1. orthorhombic N2O3Zr3 (Cmc21), -0.75% biaxial strain in the (001) plane: AM05 mean electron effective mass 1.11 m_e
2. tetragonal Al3Os2 (I4/mmm): PET-MAD-S 1.6 (machine-learned potential) volume 13.7 Å³/atom
3. CuAl2-type CuIn2 (I4/mcm): PBE (remark: doubtful) density of states within about 0.2 eV of the Fermi level 0.399 states/eV per atom
4. monoclinic O8Ti3V (Cm), -3% biaxial strain in the (001) plane, other dimensions held: r²SCAN net magnetic moment 0.08 μB/atom
5. tetragonal Ga2PbTe4 (I-4m2): PBEsol (remark: without LO-TO splitting) highest zone-center phonon frequency 219 cm-1
6. Ti3Ni4 (R-3): PBEsol volume 12.6 Å³/atom; vs experiment: volume = 13.23 Å³/atom (diffraction)
7. trigonal MgN2Sn (P3m1), -1% biaxial strain in the (0001) plane: MACE-MPA-0+D3(BJ) (machine-learned potential) energy relative to the unstrained cell 2.252 meV/atom, mean in-plane stress, positive in tension -2.589 GPa
8. rhombohedral As2BIn (R3m), on the lattice of InBP2: rSCAN theoretical band gap 0.00 eV
9. trigonal BeCd3Se3Te (P3m1): PET-OMAD-S (machine-learned potential) formation energy -0.51 eV/atom
10. AuInCl4 (C2/m), at 1 GPa: PBE+D3(BJ) longest distance from Au to its first shell of neighbours 2.677 Å
11. tetragonal O2V (P42/mnm), on the lattice of SnO2: HSE06 net magnetic moment 0.33 μB/atom
12. tetragonal LaNaO6Sn2 (I-42m): SCAN theoretical band gap 2.64 eV
13. YGa3O6 (R3): r²SCAN (remark: doubtful: it includes the strain energy of another functional's geometry) formation energy -2.45 eV/atom
14. rhombohedral AlGaIn2S6 (R3): PBE+D3 hole mass (harmonic mean over directions) 0.695 m_e
15. monoclinic GeN4Si2 (Cc), +1% uniaxial strain along [010], other dimensions held: PBE mean electron effective mass 0.41 m_e
16. orthorhombic FeH2Zr (Cmmm), on the lattice of TiFeH2: PBE net magnetic moment 0.00 μB/atom